Simulation summary

LuSc2N3(010) slab (Immm, orthorhombic), 6.9-Å-thick slab / DFT-PBE / electron affinity 3.22 eV
ordered W0.5Mo0.5Te2 (Cm, monoclinic), freestanding sheet, 1L nanosheet / r2SCAN+rVV10 / electron affinity 3.81 eV
GeBiSbTe4 (R3m), sheet, 1 layer / r2SCAN+rVV10 (remark: doubtful) / electron affinity 4.73 eV
ordered In0.25Ga0.25Al0.5Sb(010) slab (Cm, monoclinic), 6.6-Å-thick slab / PBE+D3 / electron affinity 4.56 eV
β-gallium oxide(100) slab (C2/m, monoclinic), 17.9-Å-thick slab / DFT-PBEsol / electron affinity 4.87 eV; vs experiment: electron affinity = 4 eV (single crystal, (100) face, photoemission spectroscopy)
3R-MoS2 (R3m), sheet, 1 layer / DFT-r2SCAN / electron affinity 4.20 eV; vs experiment: MoS2 (P63/mmc): electron affinity = 4 eV
silver perrhenate(001) slab (I41/a, tetragonal), 8.5-Å-thick slab / HSE06@PBE / electron affinity 4.75 eV
beta-mercury sulfide(110) slab, 4.2-Å-thick slab / r2SCAN+rVV10 / electron affinity 4.30 eV
ordered Ga0.5Al0.5P(100) slab (P-4m2, tetragonal), 9.7-Å-thick slab / DFT-PBEsol / electron affinity 4.60 eV
ZnO (F-43m), (110) surface, 9.7 Å film / DFT-PBEsol / electron affinity 4.91 eV; vs experiment: ZnO (P63mc): electron affinity = 4.45 eV
ordered HfNCl0.5Br0.5 (R3m, rhombohedral), freestanding sheet, 1L nanosheet / r2SCAN+rVV10 (remark: doubtful) / electron affinity 4.16 eV
KSnAs, (10-10)-cut slab, thickness: approx. 7 Å / PBE0@PBE / electron affinity 2.27 eV